formula  space group  case  observed  functional  result
Zn2AuInTe4  I-42m  -  -  r²SCAN  calculated E_g 0.59 eV
Sr2AgCu2V3O12  #88  -  -  r²SCAN  shear modulus of elasticity 35 GPa; modulus of elasticity in tension 93 GPa
diamond-cubic Ge  #227  -  density = 5.32 g/cm³ (fcc, 293 K), cohesive energy = 3.85 eV per atom (diamond, 0 K)  r²SCAN  density 5.28 g/cm3; signed distance to the hull of all other phases (positive above) 1 meV/atom; cohesive energy E_c 3.88 eV per atom
cesium tantalum oxide Cs8Ta6O19  #87  -  volume = 20.67 Å³/atom (diffraction)  r²SCAN  V/N 21.0 Å3/atom
cesium beryllium bismuth antimonide Cs4BeBiSb  #160  -  -  r2SCAN+rVV10  heat of formation -0.48 eV per atom
NaBa4Be2Zr2B6O18ICl2  P42nm  -  -  r2SCAN, for one domain at 0 K  abs(d_33) 22.4 pC/N
strontium lanthanum bismuth bromide Sr7LaBi6Br2  #225  -  -  r2SCAN+rVV10, for the best-conducting or the mean polarisation  ħω_p of the lowest plasmon (most conductive polarisation or polarisation average) 1.43 eV
cesium niobium molybdenum telluride CsNbMoTe4  #57  temperature: 300  -  Boltzmann equation in r2SCAN  κ_l,avg (300 K, phonon BTE, r2SCAN) 1.96 W m-1 K-1; minimum principal component of κ_ph(300 K) from the BTE at the r²SCAN level 0.52 W m-1 K-1; ratio of largest to smallest principal lattice thermal conductivity at 300 K from the phonon Boltzmann equation at the r²SCAN level 5.47; average frequency-normalised phonon linewidth at 300 K (Boltzmann transport, r2SCAN) 1.10 %; off-diagonal fraction κ_OD/κ_L at 300 K (BTE, r2SCAN) 4.00 %